DFT results

zincblende InAs, (001) plane strained biaxially by -1.5% by MACE-MPA-0 (machine-learned potential) (remark: without LO-TO splitting) => highest Γ-point phonon frequency 212 1/cm [experiment: unstrained InAs (zinc blende, F-43m): highest zone-centre phonon 217.3 cm⁻¹ (300 K, Raman)]
TaNbTe8 (P422) by DFT (PBEsol) (remark: without LO-TO splitting) => highest Γ-point phonon frequency 220 1/cm
RbLaS2 (R-3m), (10-10) plane strained biaxially by +2.4% by DFT (r2SCAN) (remark: without LO-TO splitting) => highest Γ-point phonon frequency 238 1/cm
B20 CoSi by DFT (PBEsol) (remark: without LO-TO splitting) => highest Γ-point phonon frequency 441 1/cm [experiment: highest zone-centre phonon 420 cm⁻¹ (single crystal, infrared reflectivity)]
tetragonal BaO2 (I4/mmm), -1% biaxial strain in the (110) plane by DFT (PBE) (remark: without LO-TO splitting) => highest Γ-point phonon frequency 888 1/cm [experiment: unstrained BaO2 (I4/mmm): highest zone-centre phonon 843 cm⁻¹ (powder, Raman)]
Pb2SSe (P-4m2) by DFT-LDA (remark: without LO-TO splitting) => highest Γ-point phonon frequency 194 1/cm
Cu3PAs (Pmm2) by DFT (PBE) (remark: without LO-TO splitting) => highest Γ-point phonon frequency 345 1/cm
alpha-Ti (P6_3/mmc), +2.25% uniaxial deformation along [0001], cell otherwise fixed by DFT (PBE) (remark: without LO-TO splitting) => highest Γ-point phonon frequency 161 1/cm
hexagonal HgO, +0.75% [1-100] uniaxial strain by PBE+D3(BJ) (remark: without LO-TO splitting) => highest Γ-point phonon frequency 552 1/cm
CuAlC2O6 (R-3), (0001) plane strained biaxially by -1.5% by DFT (PBEsol) (remark: without LO-TO splitting) => highest Γ-point phonon frequency 1428 1/cm
SnGe2Si7 (R3m) by GFN1-xTB (tight binding) (remark: without LO-TO splitting) => highest Γ-point phonon frequency 468 1/cm
NbSe2, sheet, -2.4% biaxial strain in its plane by DFT (PBEsol) (remark: without LO-TO splitting) => highest Γ-point phonon frequency 311 1/cm
Sc3C2Cl (P-3m1) by SevenNet-0 (machine-learned potential) (remark: without LO-TO splitting) => highest Γ-point phonon frequency 580 1/cm
Ge3Si (P3m1), +1.5% biaxial strain in the (0001) plane by DFT-LDA (remark: without LO-TO splitting) => highest Γ-point phonon frequency 398 1/cm
Pt2GeSi (Pmc2_1) by DFT (PBEsol) (remark: without LO-TO splitting) => highest Γ-point phonon frequency 383 1/cm
Hf3Zr2Se10 (P-3m1), (0001) plane strained biaxially by +0.5% by MACE-MPA-0+D3(BJ) (machine-learned potential) (remark: without LO-TO splitting) => highest Γ-point phonon frequency 229 1/cm
W3MoO12 (P4/mmm) by DFT (PBEsol) (remark: without LO-TO splitting) => highest Γ-point phonon frequency 1020 1/cm
Fe2CoNi9 (Cmmm) by MACE-MPA-0 (machine-learned potential) (remark: without LO-TO splitting) => highest Γ-point phonon frequency 265 1/cm
SrH2 (Fm-3m) by DFT (PBEsol) (remark: without LO-TO splitting) => highest Γ-point phonon frequency 857 1/cm
PtCoNi2Si2 (P3m1) by PET-OMat-S (machine-learned potential) (remark: without LO-TO splitting) => highest Γ-point phonon frequency 387 1/cm
Rb2PdC2 (P-3m1), using the K2PdC2 cell parameters by DFT (PBEsol) (remark: without LO-TO splitting) => highest Γ-point phonon frequency 1871 1/cm [experiment: unstrained Rb2PdC2 (P-3m1): highest zone-centre phonon 1842 cm⁻¹ (powder, Raman)]
GaAlSb2 (Pmc2_1) by PET-OMAD-S (machine-learned potential) (remark: without LO-TO splitting) => highest Γ-point phonon frequency 313 1/cm
SrCu2O3 (Cmmm), at a pressure of 1.5 GPa by PET-OMat-S (machine-learned potential) (remark: without LO-TO splitting) => highest Γ-point phonon frequency 583 1/cm
MgZnSe2 (P6_3mc), (0001) plane strained biaxially by +1.2% by PET-OMat-S+D3(BJ) (machine-learned potential) (remark: without LO-TO splitting) => highest Γ-point phonon frequency 326 1/cm
WMoS3Se (P3m1) by PBE+D3(BJ) (remark: without LO-TO splitting) => highest Γ-point phonon frequency 461 1/cm
TaGe (F-43m) by DFT (PBEsol) (remark: without LO-TO splitting) => highest Γ-point phonon frequency 239 1/cm
ZrMo2O8 (P-3m1), -0.75% biaxial strain in the (0001) plane by PBE+D3(BJ) (remark: without LO-TO splitting) => highest Γ-point phonon frequency 993 1/cm
VW3 (Cmmm) by AM05 (remark: without LO-TO splitting) => highest Γ-point phonon frequency 278 1/cm
Bi2O2Se (I4/mmm), +4.5% uniaxial deformation along [001], cell otherwise fixed by MACE-MPA-0+D3(BJ) (machine-learned potential) (remark: without LO-TO splitting) => highest Γ-point phonon frequency 426 1/cm
CoAuNi2Si4 (Pm) by SevenNet-l3i5 (machine-learned potential) (remark: without LO-TO splitting) => highest Γ-point phonon frequency 402 1/cm
MnFePtPd (Cmmm) by MACE-MPA-0 (machine-learned potential) (remark: without LO-TO splitting) => highest Γ-point phonon frequency 235 1/cm
L12-ordered Fe3Pt, +2% biaxial strain in (001), no Poisson relaxation by CHGNet 0.3.0 (machine-learned potential) (remark: without LO-TO splitting) => highest Γ-point phonon frequency 118 1/cm